Simulation summary

Task: estimate the HSE06 result for YCuSnS3 (P21/m).
Answer: average volume per atom 22.1 Å³/atom

Q: What does MS0 give for B$_{3}$CPd$_{8}$ (No. 89)?
A: The average volume per atom is 11.6 Å³/atom.

Q: What does PET-OMat-S (machine-learned potential) give for CGe$_{2}$Si$_{4}$Sn (No. 8) (ε$_{biax}$ = -3% in the (001) plane)?
A: The average volume per atom is 18.8 Å³/atom.

Task: estimate the PBEsol result for Al$_{2}$Se$_{3}$TeTl$_{2}$ (No. 156).
Answer: average volume per atom 24.4 Å³/atom

Q: What does PET-OMAD-S (machine-learned potential) give for Ti3Te (P63/mmc)?
A: The average volume per atom is 17.1 Å³/atom.

Q: What does r2SCAN give for CdHgSTe (Cm)?
A: The average volume per atom is 30.2 Å³/atom.

Q: What does HSE06 give for TaCo2Cu (Immm)?
A: The average volume per atom is 12.1 Å³/atom.

Q: What does PBEsol give for Ca2RhNiGe2 (P-4m2)?
A: The average volume per atom is 19.2 Å³/atom.

Task: estimate the LDA result for Br$_{3}$Cl$_{3}$GeRbSc (No. 1) (remark: doubtful: it relaxed to a cell whose proportions differ from the given one's by over 8%).
Answer: average volume per atom 29.2 Å³/atom

Q: What does MACE-MPA-0+D3(BJ) (machine-learned potential) give for BeBrI$_{3}$Zn (No. 1)?
A: The average volume per atom is 33.8 Å³/atom.

Q: What does r2SCAN give for AlGa$_{3}$O$_{8}$Ti (No. 8) (at a pressure of 5 GPa)?
A: The average volume per atom is 10.5 Å³/atom.

Experiment gives CdTe (F-43m) a volume of 34.01 Å³/atom (diffraction).
Q: What does PET-OMat-S (machine-learned potential) give for CdTe (No. 5)?
A: The average volume per atom is 32.3 Å³/atom.